DFT results

formula  space group  system  theory  remark  result  experiment
2H-WSe2  P63/mmc  neutral Se vacancy, 24-atom cell, W-rich  PBE+D3(BJ)  -  E<sub>f</sub> 2.4 eV  -
CuInSSe  R3m, no. 160  -  DFT (LDA)  -  computed HOMO-LUMO energy gap ΔE<sub>HL</sub> 0.000 eV  -
(110) β1-NiZn surface  -  5.7 Å thick  DFT (LDA)  -  N(E) within ~0.2 eV of E<sub>F</sub> 0.515 states/eV per atom  -
CdI2-type iron diiodide  -  neutral iodine vacancy, simulation box of 24 atoms  optB88-vdW  -  N(E) within ~0.4 eV of E<sub>F</sub> 0.780 states/eV per atom; near-E<sub>F</sub> spin polarization -30.92 %; total spin moment m<sub>s</sub> of the cell 0.795 Bohr magnetons; largest on-site spin moment 3.381 Bohr magnetons  -
cubic CoSe2  Pa-3  (001) surface, 8.8 Å film  DFT (r2SCAN)  doubtful  work function φ 4.7 eV  -
(111) L12 Fe<sub>3</sub>Pd surface  Pm-3m, no. 221  4.3 Å thick  DFT-PBE  -  average nearest-neighbour interatomic distance 2.478 Å; extent of the slab's atomic coordinates along the surface normal 2.482 Å; minimum atomic pair distance r<sub>min</sub> 2.418 Å  -
AlGa<sub>3</sub>N<sub>4</sub>  P-43m, no. 215  -  PET-OMat-S (machine-learned potential)  -  incompressibility 173 GPa  -
Na<sub>3</sub>LiBrCl<sub>3</sub>  R3m, no. 160  -  PET-OMat-S (machine-learned potential)  -  mean atomic volume 29 Å³/atom  -
CuRu<sub>3</sub>  Pm-3m, no. 221  -  DFT (r2SCAN)  -  N(E) within ~0.2 eV of E<sub>F</sub> 0.887 states/eV per atom; avg. Fermi velocity v<sub>F</sub> 4.666 10⁵ m/s; near-E<sub>F</sub> spin polarization 3.00 %; largest on-site spin moment 0.957 Bohr magnetons  -
indium pyrosilicate (In<sub>2</sub>Si<sub>2</sub>O<sub>7</sub>)  C2/m, no. 12  (110)-oriented surface, 15.4 Å thick  HSE06@PBE  -  computed minimum direct band gap 4.625 eV  -
MoRuAl<sub>4</sub>  Cmmm, no. 65  zinc on the aluminum site (next to 9 Al, 2 Mo and 3 Ru), 1 out of 24  DFT-PBE  -  cell parameter a 4.546 Å; b 8.548 Å; unit cell dimension c 4.551 Å; mean distance between the dopant and its 14 nearest neighbours 2.873 Å; volumetric strain based on volume per atom -0.065 %  -
Cu2Al5  P-1  -  DFT (LDA)  -  N(E) within ~0.4 eV of E<sub>F</sub> 0.319 states/eV per atom  -
Mg<sub>3</sub>CdO<sub>4</sub>  Pm-3m, no. 221  -  PBE+D4  doubtful: it includes the strain energy of another functional's geometry  ΔE<sub>f</sub> -2.2 eV/atom  -
(001) rock-salt aluminium nitride surface  -  4.0 Å thick  DFT (r2SCAN)  -  ionisation energy 5.1 eV  AlN (P63mc): ionisation energy 9.5 eV (air-exposed epitaxial film, unchanged after sputter and anneal, synchrotron ARUPS)
(110) B3 aluminium antimonide surface  -  4.4 Å thick  HSE06@PBE  -  computed minimum direct band gap 2.185 eV  bulk AlSb (F-43m): smallest direct gap 2.3 eV
Pb2ScNbO6  Amm2  neutral Pb vacancy, 30-atom cell, from the pure elements  DFT-PBE  doubtful: it includes the strain energy of another functional's geometry  E<sub>f</sub> 4.0 eV  -
(11-20) InGaSbAs surface  P3m1, no. 156  4.3 Å thick  DFT-PBEsol  -  ionisation energy 5.2 eV  -
Zn<sub>2</sub>SeTe  P3m1, no. 156  neutral zinc vacancy (next to 1 Se and 3 Te), 36-atom supercell, referenced to the pure elements  SevenNet-0 (machine-learned potential)  -  E<sub>f</sub> 1.5 eV  -
(10-10) wurtzite cadmium monoxide surface  -  15.7 Å thick  hybrid DFT (HSE06)  -  computed energy gap 1.2 eV  bulk CdO (rock-salt, Fm-3m): band gap 0.8 eV (298 K, indirect)
WSeTe  Pm, no. 6  two-dimensional crystal, 2-layer slab  HSE06@PBE  -  CBM depth below vacuum 3.3 eV  -
(100) TiCoNiSi<sub>6</sub> surface  I4mm, no. 107  3.6 Å thick  DFT (r2SCAN)  -  computed energy gap 0.0 eV  -
HgZnO<sub>2</sub>  R3m, no. 160  neutral interstitial copper, simulation box of 28 atoms  DFT-PBEsol  -  max. displacement of host atoms 0.643 Å  -
(010) M'-yttrium orthotantalate surface  -  16.3 Å thick  MACE-MPA-0+D3(BJ) (machine-learned potential)  -  E<sub>surf</sub> 0.9 J/m²  -
Mg3MnTe4  P-4m2  -  DFT (LDA)  -  largest on-site spin moment 4.422 Bohr magnetons  -